Calculated properties

1. 4H-SiC, P63mc starting geometry (form 2): GFN1-xTB (tight binding) relative energy vs. the P3m1 polymorph 3.31 meV atom⁻¹
2. Al<sub>2</sub>Pt in I4/mmm, -3% (001) biaxial strain: EAM (force field) (remark: doubtful: it relaxed to a cell whose proportions differ from the given one's by over 8%) volume 15.3 Å³ per atom; vs experimental value: unstrained Al2Pt (Fm-3m): volume = 17.20 Å³/atom (diffraction)
3. PtKCsF<sub>6</sub> in F-43m, +1% strain applied along the [111] axis: PBE computed minimum direct band gap 2.656 eV
4. NbSiC<sub>2</sub> in R3m: PBE (remark: without LO-TO splitting) ω<sub>max</sub>(Γ) 682 cm^-1
5. Sc<sub>2</sub>O<sub>3</sub> in Ia-3, lattice fixed to that of In<sub>2</sub>O<sub>3</sub>: PBE mean nearest-neighbour distance 2.199 Å, avg. NN distance at the Sc site (6 neighbors) 2.212 Å
6. FeCl3 in P63/mcm: rev-vdW-DF2 lattice parameter along the a axis 5.914 Å, c-axis lattice parameter 5.541 Å, D<sub>calc</sub> 3.209 g/cm^3, mean nearest-neighbour distance 2.253 Å; vs experimental value: FeCl3 (R-3): density = 2.898 g/cm³ (298 K)
7. Sb<sub>2</sub>Se<sub>2</sub>Te, ultrathin sheet: r2SCAN lattice parameter along the a axis 4.123 Å, mean nearest-neighbour distance 2.880 Å, thickness d from the bottommost to the topmost atom 7.133 Å, shortest Sb nearest-neighbour distance 2.810 Å, longest Sb bond length in the first coordination shell 3.157 Å
8. MgZn3S4 in P3m1, -1.2% uniaxial strain along [0001]: PBEsol E<sub>strain</sub> 1.031 meV atom⁻¹, axial stress under uniaxial loading (tensile positive) -1.290 GPa
9. ordered AlP<sub>0.5</sub>As<sub>0.5</sub> in P3m1, -4.5% (11-20) biaxial strain: PBEsol lattice parameter along the a axis 3.842 Å, c-axis lattice parameter 18.53 Å, D<sub>calc</sub> 3.231 g/cm^3, mean nearest-neighbour distance 2.348 Å, shortest P nearest-neighbour distance 2.324 Å, longest P bond length in the first coordination shell 2.379 Å
10. Sn<sub>2</sub>Ag<sub>3</sub>Li<sub>3</sub> in R3m, +0.5% strain applied along the [1-100] axis: r2SCAN volume 17.8 Å³ per atom
11. Zn<sub>3</sub>La<sub>2</sub>Sb<sub>4</sub> in P-43m, under 1 GPa pressure: LDA volume 34.0 Å³ per atom
12. VTiO<sub>4</sub> in Cmmm, -0.8% (100) biaxial strain: PBE+U density of states N(E) averaged over approximately E<sub>F</sub> ± 0.2 eV 0.377 states/eV per atom, spin polarization P close to the Fermi level 100 %, largest on-site spin moment 1.062 μ_B